## AgInSe2 (R-3m), biaxially strained by -1.5% in the (11-20) plane
DFT (PBEsol) results
mean atomic volume: 21.3 A^3/atom
lab value: unstrained AgInSe2 (I-42d): volume 27.27 Å³/atom (diffraction)

## Ta2WTi3 (Amm2)
DFT (r2SCAN) results
mean atomic volume: 17.2 A^3/atom

## GeS2 (P6_3/mmc)
MACE-MPA-0 (machine-learned potential) results
remark: doubtful: it includes the strain energy of another functional's geometry
heat of formation: 0.16 eV per atom
lab value: GeS2 (P21/c): formation enthalpy -125 kJ/mol (at 298 K, by fluorine bomb calorimetry)

## Au2BaGa2 (I4/mmm), uniaxial strain ∥ [001]: +1.5%
DFT (r2SCAN) results
DOS near EF (about ±0.2 eV): 0.530 states/eV per atom
E_strain: 0.691 meV per atom
uniaxial stress σ (positive in tension): 0.586 GPa

## Na2Se3Ti (Imm2)
hybrid DFT (HSE06) results
calculated band gap Eg: 2.55 eV

## Au2Pd3Zr (Cmmm)
DFT (r2SCAN) results
lowest zone-centre optic mode frequency (negative when imaginary): 81.49 cm^-1

## MgZr2Ti (P4/mmm)
hybrid DFT (HSE06) results
calculated band gap Eg: 0.00 eV

## C2Hf3N4V3 (P3m1), fixed Ti3V3C2N4 cell
DFT (PBEsol) results
calculated band gap Eg: 0.00 eV